Computed values

crystal & symmetry & case & theory & result & measured \\
\hline
monoclinic NbTaAl$_2$O$_8$ & Cm & - & PW91 & directionally averaged hole effective mass (harmonic mean) 2.708 m0 & - \\
simple cubic Sb & - & - & r²SCAN & average volume per atom 29.4 A^3/atom & volume = 31.55 Å³/atom (diffraction) \\
orthorhombic GaIn$_3$PAs$_3$ & Pmm2 & (001)-plane biaxial strain: -3%, cell clamped out of plane & PBEsol+D3 & calculated smallest direct gap 0.363 eV & - \\
monoclinic KCsGe$_2$Br$_6$ & Pm & uniaxial [100] strain of -1% & r2SCAN+D3(BJ) & effective mass of electrons 0.56 m0 & - \\